First-principles data

compound & space group & case & theory & remark & conduction band minimum below the vacuum level [eV] & measured \\
\hline
ZrPbO4 & I41/a & (110) surface, 7.4 Å film & hybrid DFT (HSE06) & - & 4.81 & - \\
Ga$_{4}$InP$_{5}$ & R3m & (11$\bar{2}$0) surface, 5.9 Å film & HISS & - & 4.72 & - \\
Ga$_{3}$BN$_{3}$P & P3m1 & (11$\bar{2}$0) surface, 4.8 Å film & DFT (PBEsol) & - & 4.35 & - \\
SnW$_{2}$S$_{4}$Se$_{2}$ & Cm & nanosheet, 1 layer & rev-vdW-DF2 & doubtful & 5.35 & - \\
CuNiC$_{4}$N$_{4}$ & - & neutral missing carbon atom in a sheet, 20-atom cell & DFT (r2SCAN) & doubtful & 6.18 & - \\
Mg2AgInSe4 & Cm & (010) surface, 8.5 Å film & BLYP & - & 3.84 & - \\
Sn$_{2}$HfS$_{2}$Se$_{4}$ & - & nanosheet & DFT (LDA) & - & 5.81 & - \\
CaSb$_{2}$F$_{12}$ & C2 & nanosheet, 2 layers & HSEsol & - & 5.20 & - \\
ZrSnTe4 & Cmc21 & sheet, 1 layer & r2SCAN+rVV10 & - & 3.99 & - \\
Ca$_{2}$PN$_{3}$ & Cmce & (001) surface, 16.8 Å film & DFT (r2SCAN) & - & 1.28 & - \\
Hf$_{3}$S$_{5}$Te & P31m & nanosheet, 1 layer & HSE06+D3 & - & 4.77 & - \\
Ag$_{3}$AsS$_{4}$ & I$\bar{4}$2m & (100) surface, 8.4 Å film & DFT (LDA) & - & 4.76 & - \\
La2GeI2 & R-3m & sheet, 1 layer & PBEsol+D3(BJ) & - & 4.57 & - \\
ZrSe$_{2}$ & R$\bar{3}$m & nanosheet, 4 layers & DFT (LDA) & - & 5.54 & ZrSe2 (P-3m1): electron affinity 5.02 eV ((001) face, photoemission threshold minus known band gap) \\
HfSrSb$_{2}$ & R$\bar{3}$m & (11$\bar{2}$0) surface, 8.4 Å film & DFT (r2SCAN) & - & 3.52 & - \\
SiS$_{2}$ & Pna2$_{1}$ & (010) surface, 11.6 Å film & DFT (PBEsol) & - & 4.08 & - \\